DFT results

r²SCAN gives Tl$_{2}$InTaS$_{5}$ (C2/m, #12) a mass per unit volume of 6.20 g/cm³, an E$_{hull}$ (compound itself excluded from the hull) of 46 meV per atom and a cohesive energy of 4.06 eV atom⁻¹.

r²SCAN predicts that B20 MnSi (P2$_{1}$3, #198) has a highest magnetic moment on any atom of 2.19 Bohr magnetons, a volume magnetization μ$_{0M}$ of 1.00 T, an unsigned degree of spin polarisation at E$_{F}$ of 67 % and an energetic preference for ferromagnetism over the lowest-lying alternative ordering of 58.8 meV per magnetic atom. Experimentally, it has an ordered moment of 0.4 μB (cubic B20, for Mn, 0 K) and a saturation magnetisation of 0.205 T (B20, bulk).

r2SCAN+rVV10 gives Ba2Sr2BeO5 (P-1) a total magnetic moment per atom of 0.0 μB/atom.

GGA-PBEsol gives Y$_{4}$InN$_{5}$ (I4/m, #87) an atomic volume of 14 Å^3/atom.

r²SCAN gives Zn$_{2}$WO$_{5}$ (P2$_{1}$/c, #14) a calculated minimum direct band gap of 3.57 eV.

r²SCAN gives Mn$_{2}$GeO$_{4}$ (I-42d, #122) a compression modulus of 105 GPa. As measured, Mn2GeO4 (olivine, Pnma) has a bulk modulus of 123 GPa (powder, 300 K, high-pressure synchrotron x-ray diffraction).

r²SCAN gives YMnFeO$_{4}$ (P2/m, #10) a total magnetic moment per atom of 0.0 μB/atom.

r²SCAN gives Cr3BC (Cmcm) a compression modulus of 212 GPa.

HSE predicts that Cs7Sc4VS12 (P3m1) has an atomic volume of 29 Å^3/atom.

r2SCAN+rVV10 gives La$_{2}$WO$_{5}$(O$_{2}$) (P-1, #2) a total magnetic moment per atom of 0.0 μB/atom.

r²SCAN gives BaCaSn$_{2}$Sb$_{4}$ (Cmme, #67) a mass per unit volume of 5.87 g/cm³, an E$_{hull}$ (compound itself excluded from the hull) of 57 meV per atom, a cohesive energy of 3.17 eV atom⁻¹ and a total DOS at the Fermi energy of 0.14 per eV per atom.

r2SCAN+rVV10 predicts that a (110) slab of TlGaSe$_{2}$ (I4/mcm, #140) (remark: may be polar) has a specific surface energy of 0.7 J m⁻².

r2SCAN+U predicts that Ni$_{3}$ZrO$_{5}$ (P-1, #2) has a mass per unit volume of 6.35 g/cm³ and an E$_{hull}$ (compound itself excluded from the hull) of 44 meV per atom.

r²SCAN gives a (10-12) slab of Nb$_{2}$Fe$_{3}$Al (P6$_{3}$/mmc, #194) a workfunction of 3.9 eV.

HSE predicts that α-GeTe (R3m) has a calculated bandgap energy of 0.7 eV. In the lab, it shows a band gap of 0.6 eV (distorted rock salt).

r2SCAN+rVV10 gives La2ZnNiS6 (Pc) an atomic volume of 21 Å^3/atom.